| Crystal | Symmetry | System | Theory | Theoretical smallest direct gap [eV] | measured |
|---|---|---|---|---|---|
| Al2As4Ba2Sr | C2/m, no. 12 | (010) face, 8.3 Å slab | HSE06 | 0.503 | - |
| InAlSe2 | R3m | (11-20) surface, 3.7 Å film | HISS | 1.551 | - |
| CsH5K4 | C2/m, no. 12 | (010) face, 8.1 Å slab | r2SCAN+SOC | 3.033 | - |
| CuS3ScSn | Cmc21, no. 36 | (110) face, 10.8 Å slab | TM | 1.565 | - |
| wurtzite AlAs | - | - | rSCAN | 2.257 | AlAs (zincblende, F-43m): smallest direct gap 3.0 eV |
| Cd5S4Se | I-4 | - | PBEsol | 0.893 | - |
| K2AgCoH6 | P-3m1 | (11-20) surface, 11.2 Å film | HISS | 3.660 | - |
| Li2TeS3 | P21/c | - | HSE06 | 1.288 | band gap 1.95 eV (powder, diffuse reflectance) |